{"compound": "cubic UGa3", "space_group": "Pm-3m", "method": "DFT-LDA", "density of states within about 0.4 eV of the Fermi level [states/eV per atom]": 1.319, "largest spin moment on one atom [μB]": 1.703, "experiment": "ordered moment 0.7 μB (for U)"}
{"compound": "trigonal TaFeTe2", "space_group": "P3m1", "system": "FM configuration", "method": "MVS", "net magnetic moment [μB per atom]": 0.25}
{"compound": "rhombohedral Ta3WSeTe7", "space_group": "R3m", "method": "OFR2", "theoretical band gap [eV]": 0.00}
{"compound": "rhombohedral PbOsF6", "space_group": "R-3m", "method": "r²SCAN", "net magnetic moment [μB per atom]": 0.25}
{"compound": "V2Si", "space_group": "I4/mcm", "method": "r²SCAN", "lattice constant a [Å]": 5.716, "lattice constant c [Å]": 4.819, "density [g/cm³]": 5.482, "mean distance to the nearest neighbour [Å]": 2.452, "experiment": "V2Si (phase not stated): density 5.48 g/cm³ (288 to 298 K)"}
{"compound": "monoclinic CdAsI", "space_group": "P21/m", "system": "+3% (001) biaxial strain", "method": "DFT-LDA", "density of states within about 0.2 eV of the Fermi level [states/eV per atom]": 0.193, "energy relative to the unstrained cell [meV/atom]": 7.542, "mean in-plane stress, positive in tension [GPa]": 1.267}
{"compound": "CaAgBi", "space_group": "P63mc", "system": "at 4 GPa", "method": "DFT-LDA", "volume [Å³ per atom]": 23.4}
{"compound": "trigonal Al3P2As", "space_group": "P3m1", "system": "at 4 GPa", "method": "GGA-PBEsol", "volume [Å³ per atom]": 20.3}